## O8 Si3 Ti1 (space group C2/m, #12), neutral oxygen vacancy (site 3 of 3), 36 atoms/cell
DFT (PBE) results
average outward displacement of the defect's nearest neighbors: -0.026 Å
largest displacement of a host atom: 0.070 Å

## anti-CdI2-type Ti2O (space group P-3m1), (10-10) surface, 5.2 Å film
DFT (PBE) results
work function: 3.55 eV

## beta-sodium disulfide, neutral native sulfur interstitial, (0001)-oriented, in-plane biaxial strain of +1%, supercell size 32 atoms
DFT (PBEsol) results
largest displacement of a host atom: 1.325 Å

## Ba1 Cu1 O3 Sr1 (space group Pmmn, #59)
vdW-DF2 results
calculated bandgap: 0.00 eV

## strontium disilicide (space group P4332, #212), (001)-oriented surface, 8.2 Å slab
PBE+D3(BJ) results
work function: 3.18 eV

## Mo1 Ta2 W2 (space group Cm, #8), (010)-oriented surface, 9.0 Å slab
PET-OMat-S (machine-learned potential) results
surface formation energy: 2.82 J/m²

## ordered Sc0.5Al0.5N (space group R-3m, #166), neutral scandium vacancy, 28 atoms/cell
DFT (PBE) results
remark: doubtful: the moment doesn't fit the electron count, so bands are partly filled on this k-mesh
M_tot per cell: 0.834 μ_B
largest local spin magnetic moment μ_spin: 0.079 μ_B

## gallium arsenide (space group I-4m2, #119), neutral native arsenic interstitial, -2% biaxial (001) strain, 32-atom supercell, As-rich conditions
DFT (PBE) results
remark: doubtful
defect formation enthalpy ΔHf: 3.61 eV

## ordered In0.5Al0.5Sb (space group P-4m2, #115), neutral antimony vacancy, pure-element reservoirs, 32-atom supercell
SCAN results
remark: doubtful: it includes the strain energy of another functional's geometry
defect formation enthalpy ΔHf: 2.95 eV

## Fe1 La2 O6 Sc1 (space group R-3, #148)
DFT (PBEsol) results
remark: not the ground state
hole conductivity effective mass (directional harmonic mean): 1.113 m0
maximum phonon frequency at Γ (simulation cell): 678.6 1/cm

## CoNiAl (space group P3m1), (11-20) surface, 6.5 Å film
EAM (force field) results
surface formation energy: 2.68 J/m²

## yttrium orthovanadate (space group I41/amd, #141), (110)-oriented surface, 7.5 Å slab
RPBE results
ionisation energy: 7.35 eV

## In (space group I4/mmm)
DFT (r2SCAN) results
average DOS within approximately ±0.4 eV of the Fermi level: 0.419 states/eV per atom

## Hf4 S3 Se1 Te4, neutral selenium antisite on the tellurium site (site 1 of 2) in a sheet, 36 atoms/cell
DFT (r2SCAN) results
remark: doubtful
work function: 4.72 eV

## N2 Nb1 Ti1 (space group P-6m2, #187), (11-20)-oriented surface, 7.4 Å slab
DFT (PBE) results
calculated bandgap: 0.00 eV

## Ga1 In3 P1 Sb3 (space group Cm, #8)
DFT (PBE) results
average DOS within approximately ±0.4 eV of the Fermi level: 0.090 states/eV per atom

## Sr2Cl2BrI (space group R3m), (11-20) surface, 4.8 Å film
HSE06@PBE results
calculated bandgap: 5.07 eV

## θ-tantalum nitride (space group P-6m2, #187), (11-20)-oriented surface, 10.2 Å slab
DFT (PBEsol) results
surface formation energy: 3.47 J/m²

## As2 Ga1 In4 Sb3 (space group R3m, #160)
DFT (PBE) results
remark: doubtful: it includes the strain energy of another functional's geometry
formation energy per atom: -0.15 eV/atom

## cadmium germanium nitride, (11-20) thin film, ~8 Å thick, indexed on the ordered crystal's axes, outermost Cd replaced by Pb
DFT (PBEsol) results
E_vac − E_CBM: 4.16 eV

## TlI (space group Cmcm), sheet, 4 layers
HSE06@PBE results
calculated bandgap: 2.65 eV
experiment: bulk TlI (Cmcm): band gap = 2.8 eV

## Bi1 K1 Li1 Nb1 O6 (space group R3, #146)
MACE-MPA-0 (machine-learned potential) results
remark: doubtful: the cell and its end members may not have kept one structure
enthalpy of mixing ΔH_mix from the R3 end members Li2BiNbO6 and K2BiNbO6: 57.97 meV/atom

## S1 Se1 W1 (space group P-3m1, #164), sulfur-site chlorine, 1 in every 8 substituted
optB88-vdW results
calculated max. energy gap near EF: 0.575 eV
calculated energy of the lowest unoccupied state relative to the highest occupied state: 0.000 eV
experiment: S1 Se1 W1 (P3m1): optical gap = 1.89 eV (film, 1 layer, 4 K, reflectance contrast and photoluminescence)

## orthorhombic perovskite cadmium metastannate
DFT (PBE) results
unit-cell parameter a: 5.675 Å
b: 8.037 Å
unit cell dimension c: 5.560 Å
density: 7.310 g/cm3
average nearest-neighbor distance ⟨dNN⟩: 2.134 Å
closest atom–atom distance: 2.086 Å
experiment: a = 5.575, b = 7.871, c = 5.459 Å (powder, on the paper's own axes), density = 7.615 g/cm³ (perovskite type, X-ray cell volume)

## C2 Si1 Ti1 (space group P3m1, #156), (11-20)-oriented surface, 8.0 Å slab
DFT (r2SCAN) results
surface formation energy: 2.13 J/m²

## Mo2 N6 W1 Zr3 (space group P1, #1), neutral molybdenum antisite on the zirconium site (site 2 of 3), 36 atoms/cell
DFT (r2SCAN) results
average DOS within approximately ±0.4 eV of the Fermi level: 0.295 states/eV per atom

## Li3 Nb1 S4 (space group P-43m, #215), sulfur-site arsenic, doped with 25% arsenic
DFT (r2SCAN) results
remark: doubtful
relative change in volume per atom: 2.814 %

## 4H-silver, (0001)-oriented surface, 4.8 Å slab
PW91 results
calculated bandgap: 0.00 eV
experiment: bulk Ag (phase not stated): band gap = 0 eV (a metal, no gap)

## Al1 Ga4 In3 O12 (space group R3, #146)
DFT (PBEsol) results
remark: doubtful: it includes the strain energy of another functional's geometry
enthalpy of mixing ΔH_mix from the R-3 end members GaAlO3 and GaInO3: 24.75 meV/atom

## Al2 C4 Ta3 Ti3 (space group P3m1, #156), titanium-site hafnium (site 2 of 3), doped with 16.7% hafnium
DFT (PBE) results
average DOS within approximately ±0.4 eV of the Fermi level: 0.314 states/eV per atom

## carbon, substitutional phosphorus atom in a sheet, 1 in every 32 substituted
DFT (PBEsol) results
unit-cell parameter a: 2.474 Å
distance between the outermost atomic planes: 1.258 Å
average distance from the impurity site to the 3 nearest atoms: 1.754 Å
areal strain based on area per atom: 1.067 %

## As2 In8 P3 Sb3 (space group Pm, #6)
DFT (r2SCAN) results
In–neighbour distance averaged over the 4 closest atoms: 2.689 Å